Simulation summary

With r²SCAN, we obtain for Sc5HfTi2N8 in P2/m a density of 5.84 g/cm³, an energy above competing phases of 18 meV/atom, a cohesive energy of 6.75 eV/atom and a states at Fermi level of 0.24 per eV per atom. Calculations on the (011) Zn2Al3SiAsTe7 surface in Pm with r²SCAN yield a surface energy of 0.42 J/m². With r2SCAN+rVV10, we obtain for Hg2PoTe in I-42d a formation energy of -0.09 eV per atom. Calculations on TeO2 in Pa-3 with r²SCAN yield a magnetic moment of 0.00 μB per atom. With r²SCAN, we obtain for the (201) surface of Os7Ga12Al12 in Pm-3 (remark: may be polar) a surface energy of 1.46 J/m². Calculations on BaTlBi in P3m1 with r2SCAN+rVV10 yield a shear modulus of 14 GPa and a Young's modulus of 37 GPa. With r2SCAN+U, we obtain for Na2Ni5CoO12 in P2/m (temperature: 300) (remark: without scattering by spins) a lattice thermal conductivity in its best direction at 300 K by the Boltzmann equation in r2SCAN+U of 24.35 W/(m K), a mean lattice thermal conductivity with one isotope of each element at 300 K by the Boltzmann equation in r2SCAN+U of 15.40 W/(m K), a lattice thermal conductivity along a at 300 K by the Boltzmann equation in r2SCAN+U of 24.35 W/(m K), a lattice thermal conductivity along b at 300 K by the Boltzmann equation in r2SCAN+U of 19.13 W/(m K) and a lattice thermal conductivity along c at 300 K by the Boltzmann equation in r2SCAN+U of 3.57 W/(m K). With r²SCAN, we obtain for Zr6N5 in R-3m a formation energy of -1.78 eV per atom. Calculations on Ba3BiN in P6_3/mmc with strained cells' stresses (r2SCAN+rVV10) yield a longitudinal modulus, as AMSET was given it of 51 GPa. With r2SCAN+rVV10, we obtain for Zn2AsCl in I-42d a volume of 22.8 Å³ per atom. With r2SCAN+rVV10, we obtain for Ca2Ti3O8 in C2/m a volume of 12.2 Å³ per atom. With r2SCAN+rVV10, we obtain for InAs in Pa-3 a shear modulus of 31.5 GPa and a Young's modulus of 80.1 GPa. Measurements on InAs (F-43m) find a shear modulus of 29.5 GPa (isotropic average of measured elastic constants) and a Young's modulus of 74 GPa. With HSE06, we obtain for NaCoGeO4 in P2_1/m a calculated least direct gap of 4.49 eV. With phonons at Γ and the response to a field (r2SCAN), we obtain for monoclinic BaBiO3 in C2/m (temperature: 900, bands: hse06, carriers: holes, doping: 19) a static permittivity, as AMSET was given it of 34.7 and a polar phonon's effective energy of 43 meV. Calculations on SrGa2O4 in Pmmn with r²SCAN yield a calculated band gap of 3.72 eV. Experimentally, SrGa2O4 (phase not stated) has an optical gap of 4.7 eV (optical absorption). Calculations on Pt2In2O7 in Fd-3m with HSE06 yield a volume of 11.2 Å³ per atom. With r²SCAN, we obtain for the (110) MgAg2Sn surface in Fm-3m a surface energy of 0.45 J/m². With Boltzmann equation in the hybrid HSE06, we obtain for Y7O6F9 in Pc (temperature: 300) a mean lattice thermal conductivity at 300 K by the Boltzmann equation in HSE06 of 2.06 W/(m K), a lattice thermal conductivity in its worst direction at 300 K by the Boltzmann equation in HSE06 of 1.84 W/(m K), a ratio of the best direction's lattice thermal conductivity to the worst's at 300 K by the Boltzmann equation in HSE06 of 1.34, a mean width of the phonons, as a share of their frequency, in HSE06 at 300 K of 3.4 % and a share of the lattice thermal conductivity that is tunnelling between modes in HSE06 at 300 K of 38 %. With G₀W₀@PBEsol, we obtain for Sc2PS in R-3m (start: PBEsol) a lifetime of electrons at 2 eV by G0W0 from PBEsol of 4.0 fs, an inelastic mean free path of electrons at 2 eV by G0W0 from PBEsol of 1.2 nm, a lifetime of holes at 2 eV by G0W0 from PBEsol of 16.1 fs, an inelastic mean free path of holes at 2 eV by G0W0 from PBEsol of 6.0 nm and an inelastic mean free path of electrons at 5 eV by G0W0 from PBEsol of 0.7 nm. With r2SCAN, from the optical spectrum, we obtain for Y4TaN5 in C2/m a plasma energy of the free electrons of 4.45 eV. With r²SCAN, we obtain for SrTeO3 in Pbca a magnetic moment of 0.00 μB per atom. Calculations on Mg2Ti2KrF14 in P-1 with HSE06 yield a frequency of the strongest Raman line in HSE06 of 526 cm⁻¹, a scattering efficiency of the strongest Raman line above 50 cm⁻¹ in HSE06 of 76.6 10⁻⁹ per cm and steradian, a scattering efficiency of all the Raman lines above 50 cm⁻¹, longitudinal ones aside, in HSE06 of 190.0 10⁻⁹ per cm and steradian, a share of the strongest Raman line in the spectrum's area, in HSE06 of 40 % and a highest vibration at Γ, without the longitudinal shift, in HSE06 of 727 cm⁻¹. With r²SCAN, we obtain for the (102) MnFeGe2 surface in P2_1 a surface energy of 0.96 J/m². Calculations on Cs4Pt in Cmcm with r²SCAN (remark: the magnetic order is undecided) yield a largest atomic moment of 0.02 μB, a magnetisation of 0.01 T and a size of the spin polarisation at Fermi level of 7 %.